Calculations on double perovskite Ba2ZnUO6 with LAK (remark: doubtful) yield a hole effective mass (harmonic mean over directions) of 1.341 mₑ.
With DFT (PBEsol), we obtain for VInSbF6 (P3, no. 143) (spins 120° spiral) a maximum local spin moment of 2.121 μB and a total energy difference ΔE relative to the FM-initialised state of -0.137 meV per V atom.
With mBEEF, we obtain for Y2CoNi4Sn3 (P-4m2, no. 115) (remark: doubtful) a net magnetic moment μ of 0.3 μ_B/atom.
Calculations on Ba2PtPdPb4 (Amm2, no. 38) (on the lattice of Ba2PtPdSn4) with DFT (PBEsol) yield a calculated band gap E_g of 0.0 eV.
Calculations on Ti3NbCoAl5 (P4mm, no. 99) (-1% uniaxial strain along [001]) with DFT (PBEsol) yield a volume per atom of 15 Å³ per atom.
With DFT (PBEsol), we obtain for Fe4SnC2Se (P-6m2) a volume per atom of 11 Å³ per atom.
Calculations on α-UO3 (P-3m1) with DFT (r2SCAN) yield a calculated direct band gap of 2.208 eV. In experiments on UO3 (P21), the band gap is 2.17 eV (experimental value quoted from Idriss).
Calculations on Eu3Bi2 (R-3c, no. 167) with MACE-MPA-0 (machine-learned potential) (remark: doubtful: it relaxed to a cell whose proportions differ from the given one's by over 8%) yield a bulk modulus of 28 GPa.
With hybrid DFT (HSE06), we obtain for BaLiSeF (P4/nmm, no. 129) an electron effective mass of 0.59 mₑ.
Calculations on L12 Mn3Ge (Pm-3m, no. 221) (+1.6% biaxial strain in the (111) plane) with DFT (r2SCAN) yield a volume per atom of 14 Å³ per atom.
Calculations on Ta2Cd (I4/mmm, no. 139) with vdW-DF yield a volume per atom of 20 Å³ per atom.
With hybrid DFT (HSE06), we obtain for SrPt2As (I-42d, no. 122) a DOS near E_F (about ±0.2 eV) of 0.207 states/eV per atom.
With DFT-LDA, we obtain for Ag2CuIn2 (C2/m, no. 12) a DOS near E_F (about ±0.2 eV) of 0.272 states/eV per atom.
With DFT (PBEsol), we obtain for MoMnAs (P-43m) (+1.5% uniaxial strain along [110], other dimensions held) a DOS near E_F (about ±0.4 eV) of 0.480 states/eV per atom, a strain energy of 3.029 meV per atom and a uniaxial normal stress (compression negative) of 4.200 GPa.
Calculations on Ti4Fe (I4/m, no. 87) with LAK (remark: doubtful: it includes the strain energy of another functional's geometry) yield a formation energy from the elements of 0.1 eV atom⁻¹.
With hybrid DFT (HSE06), we obtain for Nb5CrC3N3 (P3m1) a calculated band gap E_g of 0.0 eV.
Calculations on C52H62Si2 (P-1, no. 2) with r²SCAN+D3(BJ) yield a volume per atom of 9 Å³ per atom. Experiment gives it a volume of 9.34 Å³/atom (123 K, diffraction).
With r²SCAN+rVV10, we obtain for rock-salt GaN (-0.75% biaxial strain in the (110) plane) a strain energy of 1.932 meV per atom and an avg. in-plane stress (+ = tension) of -4.480 GPa.
Calculations on ZrAuSb (Pnma, no. 62) with MS-B86bl (remark: doubtful: it includes the strain energy of another functional's geometry) yield a formation energy from the elements of -0.5 eV atom⁻¹.
With DFT (PBEsol), we obtain for Fe4Al (I4/m, no. 87) (remark: doubtful) a DOS near E_F (about ±0.2 eV) of 0.880 states/eV per atom.
Calculations on InB3P3As (Cm, no. 8) with vdW-DF-C09 (remark: doubtful: it includes the strain energy of another functional's geometry) yield a formation energy from the elements of 0.1 eV atom⁻¹.
Calculations on Hf3ScBi2As2 (P3m1, no. 156) with PET-OMAD-S (machine-learned potential) yield a formation energy from the elements of -0.8 eV atom⁻¹.
With HSE06+D3(BJ), we obtain for CH7Ga3O (P-1, no. 2) an electron effective mass of 1.04 mₑ.
Calculations on NaLi2Rh3S6 (R-3, no. 148) (+0.8% uniaxial strain along [0001]) with DFT (r2SCAN) (remark: doubtful) yield an electron effective mass of 0.61 mₑ.